Formula  Space group  System  Method  Remark  Result  expt.
triclinic As5Na2S9Tl  No. 1  -  r2SCAN+rVV10  -  formation energy from the elements -0.44 eV per atom  -
CuGa  P213  -  r2SCAN meta-GGA  -  spectral bandwidth of optical hyperbolicity 0.00 eV; chroma C* 1; lightness index L* 91; red–green coordinate a* -1; b* value 0.00; plasma energy (minimum over polarisation directions) 4.21 eV  -
trigonal BrIMg  No. 156  -  r2SCAN+rVV10  -  magnetic moment 0.00 Bohr magnetons per atom  -
tetragonal Li7Ti2Al3 intermetallic  No. 99  -  r2SCAN meta-GGA  -  formation energy from the elements -0.12 eV per atom  -
rhombohedral BNZr2  No. 166  -  r2SCAN+rVV10  -  calculated density 6.66 g/cm3; formation energy ΔE_cp relative to the most competing phases 44 meV/atom; E_coh per atom 7.15 eV per atom; total density of states (TDOS) at E_F 0.30 per eV per atom  -
monoclinic Br2H6N2Sn  No. 5  -  r2SCAN+rVV10  -  magnetic moment 0.00 Bohr magnetons per atom  -
Nb5Ga3B  P63/mcm  -  a learned potential, quasi-harmonic to first order, on a structure that the potential relaxed and DFT didn't  -  linear thermal expansion coefficient α_c at 300 K calculated with a machine learning interatomic potential 6.8 ×10⁻⁶ K⁻¹  -
beta-SrCN2  R-3m  -  HSE06 hybrid DFT  -  optical dielectric constant 2.94; lowest optical phonon frequency at Γ 197 1/cm; maximum zone-center phonon frequency with LO-TO splitting 2226 1/cm  -
YIrGe  Pnma  -  r2SCAN meta-GGA  -  current spin polarization P (majority minus minority) 0.0 %; smallest unscreened plasma frequency for any polarisation direction 2.11 eV; largest plasma energy ħω_p along any direction 2.92 eV; ρλ product 29.8 10⁻¹⁶ Ω m²; ρλ figure of merit along the optimum axis 23.1 10⁻¹⁶ Ω m²; resistivity–mean free path product along the least favorable axis 40.4 10⁻¹⁶ Ω m²  -
tetragonal OSn  -  -  HSE06 hybrid DFT  -  theoretical energy gap 0.22 eV  band gap = 0.7 eV
cubic Cs2AgRhF6 (cesium silver rhodium fluoride)  No. 225  element: Rh  PBEsol+U+V  -  mean linear-response U 6.31 eV; linear-response inter-site V averaged over the ligands 1.85 eV; d-state share of the valence band edge calculated with PBEsol+U+V 79 %  -
orthorhombic BrCl3Cs2Ge  No. 39  -  r2SCAN+rVV10  -  mean atomic volume 35.2 Å^3/atom  -
Sc2O2S  P63/mmc  -  r2SCAN meta-GGA  without LO-TO splitting  highest optical phonon frequency at Γ 624 1/cm  -
Bi2Te3  R-3m  -  DFT (PBE)  -  static dielectric constant ε_0 70.0  static permittivity = 75 (single crystal, along c, 15 K, far-infrared reflectivity)
triclinic NiVO3 (nickel vanadium oxide)  No. 2  -  r2SCAN+U  -  spin-induced phonon frequency shift at the Gamma point 25 1/cm; minimum zone-centre optical phonon frequency over the two magnetic orderings 183 1/cm  -
Ag3I5  C2  -  HSE06 hybrid DFT  -  theoretical energy gap 1.99 eV  -
NaBeSnF7  P21/c  -  r2SCAN meta-GGA  -  optical dielectric constant 1.73  -
NdAuSb2  P4/nmm  -  r2SCAN+rVV10  -  mean atomic volume 25.1 Å^3/atom  -
cubic ZrHg3 intermetallic  No. 221  -  r2SCAN meta-GGA  -  optical transmission window width above the lowest-energy plasmon 1.34 eV; spectral bandwidth of optical hyperbolicity 0.00 eV; chroma C* 6; lightness index L* 81; red–green coordinate a* -4; b* value 5  -
TlIn2Br3  Cmcm  -  a fit to the RPA's screening (on r2SCAN's bands)  -  screening parameter 1.13 Å⁻¹  -
orthorhombic LaLiS4Si  No. 40  -  r2SCAN+rVV10, averaged at 300 K  -  avg. m_h* 1.35 m0  -
matlockite ClFPb  -  -  r2SCAN meta-GGA  -  optical dielectric constant 4.29; min. optical phonon freq. 43 1/cm; maximum zone-center phonon frequency with LO-TO splitting 352 1/cm  -
rhombohedral InSnF3 (indium tin fluoride)  No. 160  -  r2SCAN with independent particles and HSE06's gap, where absorption reaches 1 per μm  by direct transitions alone, 0.36 eV above the indirect gap  E(α = 1 μm⁻¹) 2.25 eV  -
orthorhombic RbCu3Br4 (rubidium copper bromide)  No. 23  -  r2SCAN meta-GGA  -  r2SCAN electronic dielectric constant 3.83  -
Na2Sb2B2O7  P-3m1  -  HSE06 hybrid DFT  -  theoretical lowest direct bandgap 4.21 eV  -
hexagonal ScHfN2 (scandium hafnium nitride)  No. 194  -  r2SCAN meta-GGA  -  plasma energy (minimum over polarisation directions) 3.83 eV; solar absorptivity of a planar surface 60 %; −ε_1/ε_2 at 633 nm 0.00; reflectivity at 633 nm 28 %; difference in reflectivity between polarization directions at a wavelength of 633 nm 1 points; second-highest principal plasma energy divided by the highest 0.74  -
monoclinic Br3IInK  No. 9  -  r2SCAN+rVV10  -  theoretical lowest direct bandgap 3.21 eV  -
cubic ScRh3H4 (scandium rhodium hydride)  No. 215  -  r2SCAN meta-GGA  -  magnetic moment 0.00 Bohr magnetons per atom  -
cubic Cu8HP4  No. 221  -  r2SCAN meta-GGA  -  formation energy from the elements 0.07 eV per atom  -
orthorhombic Ge2LiN3  No. 36  -  HSE06 hybrid DFT  -  magnetic moment 0.00 Bohr magnetons per atom  -
orthorhombic LiSr2Sn3 intermetallic  No. 63  -  r2SCAN+rVV10  -  mean atomic volume 32.2 Å^3/atom  -
GaAs (gallium arsenide)  -  -  HSE06 hybrid DFT  -  theoretical lowest direct bandgap 1.36 eV  band gap = 1.43 eV (sphalerite, at Γ)